Simulation summary

According to rVV10, FePtNi6 [Cmcm] (+1.5% biaxial strain in the (010) plane, other dimensions held) has a calculated band gap of 0.0 eV.
According to DFT (PBE), Ga$_{3}$Pd$_{7}$ [C2/m] (biaxially strained by -3% in the (001) plane, cell otherwise fixed) has a calculated band gap of 0.0 eV.
At the HSE06 hybrid DFT level, MnAg$_{2}$N$_{2}$ [P$\bar{3}$m1] shows a largest atomic spin magnetic moment of 2.763 μ_B.
At the MACE-MPA-0 (machine-learned potential) level, NbW3 [Cmmm] (-1.5% biaxial strain in the (001) plane) shows an atomic volume of 16 A^3/atom.
According to DFT (PBE), SrBeS4 [P21/c] (remark: doubtful) has a m$_{e}$* of 0.40 m_e.
At the SevenNet-l3i5 (machine-learned potential) level, WC-type NbN [P-6m2] (+1.5% biaxial strain in the (11-20) plane, other dimensions held) (remark: without LO-TO splitting) shows a top zone-centre optical mode of 511 1/cm.
At the PET-OMat-S (machine-learned potential) level, Al$_{5}$Cu$_{4}$Ni [C2/m] shows an atomic volume of 14 A^3/atom.
At the PBE+D3(BJ) level, MoSeTe [P$\bar{6}$m2] (remark: doubtful) shows a m$_{e}$* of 0.48 m_e.
At the r2SCAN+rVV10 level, Pt$_{2}$GeNi [Pmn2$_{1}$] shows an average DOS within approximately ±0.2 eV of the Fermi level of 0.698 states/eV per atom.
At the DFT (PBE) level, TiSi$_{3}$O$_{8}$ [R3m] shows a calculated minimum vertical band gap of 4.367 eV.
At the DFT (PBEsol) level, Al$_{2}$SbP [R3m] shows a B$_{0}$ of 66 GPa.
As measured, unstrained InAu2Lu (Fm-3m) has a volume of 19.84 Å³/atom (diffraction). At the r2SCAN meta-GGA level, InAu$_{2}$Lu [Fm$\bar{3}$m] (+1.5% (001) biaxial strain) shows an atomic volume of 20 A^3/atom.
At the DFT (PBE) level, AlPtMo$_{3}$Nb$_{3}$ [Pmm2] shows an average DOS within approximately ±0.2 eV of the Fermi level of 1.109 states/eV per atom.
Measurements on Sn (Fd-3m) at ambient pressure find a volume of 34.19 Å³/atom (diffraction). According to DFT (PBE), α-Sn [Fd-3m] (at 1.5 GPa) has an atomic volume of 36 A^3/atom.
At the LAK level, ScPb2PS6 [Fm-3m] (at 8 GPa) shows an average DOS within approximately ±0.2 eV of the Fermi level of 0.277 states/eV per atom.
At the DFT (PBEsol) level, HgMgS$_{2}$ [P$\bar{4}$m2] (same cell size and shape as CdHgS$_{2}$) shows a stiffness matrix element C13 of 38.98 GPa, a stiffness matrix element C33 of 59.42 GPa, a stiffness matrix element C44 of 25.88 GPa, a VRH Poisson's ratio of 0.327, a polycrystalline longitudinal sound velocity of 3.864 km s⁻¹ and a v$_{t}$ (polycrystal) of 1.959 km s⁻¹.